First-principles data

B2NP (P-6m2), at 1.5 GPa / rev-vdW-DF2 / volume 12.5 Å3/atom
Li2MgMn3O8 (R-3m), -1.6% (0001) biaxial strain / DFT (PBE) / ε⊥ (normal to the (0001) plane) 0.887 %
CrNbSe2O10 (P4), lattice fixed to that of CrNbS2O10 / DFT (PBEsol) / total magnetic moment per atom 0.14 μ_B/atom
2H-MoTe2 (P63/mmc), -2% biaxial strain in the (0001) plane / rev-vdW-DF2 / volume 24.6 Å3/atom; vs lab value: unstrained MoTe2 (P63/mmc): volume = 24.96 Å³/atom (diffraction)
CoRhAs (P-62m), external pressure of 6 GPa / DFT (PBEsol) / lattice parameter a 6.245 angstrom / c lattice constant 3.466 angstrom / D_calc 10.07 g/cm3 / average nearest-neighbor distance ⟨dNN⟩ 2.375 angstrom / minimum distance from As to its nearest neighbors 2.321 angstrom / maximum distance from As to its first-shell neighbors 2.588 angstrom
Ba2La2Cr4O11 (Cmmm) / DFT (r2SCAN) / largest on-site spin moment 2.790 μ_B
ordered CdS0.5Se0.5 (P3m1) / PET-MAD-S 1.6 (machine-learned potential) (remark: without LO-TO splitting) / highest optical phonon frequency at Γ 260 cm^-1
δ-tungsten mononitride (P-6m2) / revPBE / formation energy from the elements 0.06 eV/atom; vs lab value: formation enthalpy = -24.5 kJ/mol (δ, WC-type, 298 K)